Calculated properties

Formula & Space group & measured & Theory & Remark & Result \\
\hline
Ca2 Ni2 Ru1 & Immm & - & DFT (PBEsol) & - & mean atomic volume 18.1 Å3/atom \\
Al1 Ga2 In2 Sb5 & R3m & - & r²SCANh & - & calculated direct band gap 0.603 eV \\
Ba2 Mg1 S3 & P-3m1 & - & PET-OMat-S (machine-learned potential) & without LO-TO splitting & highest phonon wavenumber at q = 0 (without LO–TO splitting) 280 cm⁻¹ \\
Cd1 Se2 Te3 Zn4 & R3m & - & r2SCAN meta-GGA & - & lowest optical phonon frequency at Γ (imaginary shown as negative) 26.09 cm⁻¹ \\
Pt2 Ta1 & Immm & Pt2 Ta1 (Cmcm): volume = 15.90 Å³/atom (diffraction) & WC & - & mean atomic volume 15.6 Å3/atom \\
Co1 Si1 Ti2 & F-43m & - & TASK & - & net spin moment 0.75 Bohr magnetons per atom \\
Sn2PtSe6 & P-31m & - & rev-vdW-DF2 & without LO-TO splitting & highest phonon wavenumber at q = 0 (without LO–TO splitting) 227 cm⁻¹ \\
Cd2MnSe3 & P63mc & - & HSE06 hybrid DFT & not the ground state & directionally averaged hole effective mass (harmonic mean) 0.334 m_e; max. atomic spin moment ms 4.601 μB \\